According to r2SCAN meta-GGA, NiMn<sub>3</sub>Hf<sub>2</sub> [R-3m] has a hafnium site moment of -0.65 μB, a manganese site moment of 3.13 μB and a nickel site moment of 0.62 μB.
At the r2SCAN meta-GGA level, ReLi<sub>2</sub>F<sub>6</sub> [P4<sub>2</sub>/mnm] shows an average partial charge on lithium by Bader partitioning of 0.92 e, an average partial charge on rhenium by Bader partitioning of 2.55 e and an average partial charge on fluorine by Bader partitioning of -0.73 e.
At the r2SCAN meta-GGA level, Sc6Au5 [Immm] shows a density of states at the Fermi level with spin-orbit coupling of 0.70 per eV per atom.
At the r2SCAN meta-GGA level, PtRh<sub>2</sub>Co [P4/mmm] (remark: metallic, and in good metals electrons carry most of the heat) shows a ratio of bulk to shear moduli (K/G) of 1.99, a longitudinal speed of sound of 5.44 km s⁻¹, a shear wave velocity of 2.99 km s⁻¹, an average sound velocity of 3.33 km s⁻¹, a Debye temp. of 415 K and a glass limit of κ<sub>lat</sub> of 1.1 W/(m K).
According to r²SCAN+rVV10, C<sub>12</sub>H<sub>10</sub>Cl<sub>2</sub>N<sub>2</sub> [P-1] has a stiffness matrix element C<sub>11</sub> of 18.5 GPa, a stiffness matrix element C<sub>12</sub> of 8.7 GPa, a stiffness matrix element C<sub>13</sub> of 10.3 GPa, a stiffness matrix element C<sub>22</sub> of 17.6 GPa, a stiffness matrix element C<sub>23</sub> of 6.0 GPa and a stiffness matrix element C<sub>33</sub> of 35.3 GPa.
According to r2SCAN meta-GGA, Tl<sub>3</sub>Ho [Pm-3m] has a number of electrons in occupied 5d states per Ho atom of 2.1, a DOS-weighted average of E − E<sub>F</sub> over occupied Ho 5d states of -2.19 eV, a number of electrons in occupied 6s states per Tl atom of 1.3, a DOS-weighted average of E − E<sub>F</sub> over occupied Tl 6s states of -6.31 eV, a number of electrons in occupied 6p states per Tl atom of 1.8 and a DOS-weighted average of E − E<sub>F</sub> over occupied Tl 6p states of -2.96 eV.
According to r²SCAN+rVV10, Rb4AuBr3 [Cmmm] has an effective mass of electrons of 0.85 m0.
According to r²SCAN shifted to the HSE06 gap, MgGeAs<sub>2</sub> [I-42d] has a calculated absorption onset energy minus bandgap of 0.19 eV, a lowest photon energy with direct absorption coefficient α<sub>dir</sub> ≥ 10 μm⁻¹ of 2.31 eV, a direct optical absorption coefficient α at λ = 589 nm of 4.4 per μm and a limiting efficiency of a 0.5-micrometre-thick solar cell based on the direct absorption spectrum of 26.5 %.
At the r²SCAN+rVV10 level, C12H19N3O3 [P21] shows an E<sub>f</sub> of -0.3 eV per atom.
At the r²SCAN shifted to the HSE06 gap level, NaAcC<sub>2</sub>N<sub>4</sub> [I422] shows a lowest photon energy with direct absorption coefficient α<sub>dir</sub> ≥ 1 μm⁻¹ of 5.02 eV, a calculated absorption onset energy minus bandgap of 0.36 eV, a lowest photon energy with direct absorption coefficient α<sub>dir</sub> ≥ 10 μm⁻¹ of 5.37 eV, a direct optical absorption coefficient α at λ = 589 nm of 0.00 per μm and a limiting efficiency of a 0.5-micrometre-thick solar cell based on the direct absorption spectrum of 0.0 %.
At the r2SCAN meta-GGA level, Ca2AgAu4Si3 [P-4m2] shows an Im ε<sub>inter</sub> at ħω = 3 eV of 9.7 and an Im ε<sub>inter</sub> at ħω = 5 eV of 5.6.
According to r2SCAN meta-GGA, La2Ag5Ga3 [Ibam] has an E<sub>f</sub> of -0.3 eV per atom.
At the r²SCAN+rVV10 level, K3Au3As2 [R-3m] shows a NN Au–As separation of 2.51 Å, a NN K–As separation of 3.23 Å and a NN K–Au separation of 3.48 Å.
At the r2SCAN meta-GGA level, Y3ScNi8 [R3m] shows a number of electrons in occupied 4d states per Y atom of 2.4, a DOS-weighted average of E − E<sub>F</sub> over occupied Y 4d states of -2.62 eV, a number of electrons in occupied 3d states per Sc atom of 1.9, a DOS-weighted average of E − E<sub>F</sub> over occupied Sc 3d states of -2.26 eV, a number of electrons in occupied 3d states per Ni atom of 8.9 and a DOS-weighted average of E − E<sub>F</sub> over occupied Ni 3d states of -1.97 eV.
At the r2SCAN meta-GGA level, Zn<sub>2</sub>PbTl<sub>3</sub>F<sub>9</sub> [P-3m1] shows an electron density-of-states effective mass of 2.4 m0, an electron effective density of states (Nc) at 300 K of 9.3e+19 cm^-3, an energy separation to the next conduction band of 0.00 eV, an effective mass of a hole (m*<sub>h</sub>) of 1.3 m0, a valence band DOS mass of 2.0 m0 and a N<sub>v</sub> at 300 K of 7.1e+19 cm^-3.
According to HSE06 hybrid DFT, Sn<sub>4</sub>Se<sub>3</sub>S [Pm] has a calculated minimum direct band gap of 1.35 eV, a calculated band-gap energy (incl. SOC) of 0.96 eV and a calculated lowest direct bandgap including spin-orbit interaction of 1.29 eV. Measurements on Sn4Se3S (alloy, Pnma) find a band gap of 0.94 eV (300 K) and a band gap of 0.99 eV (77 K).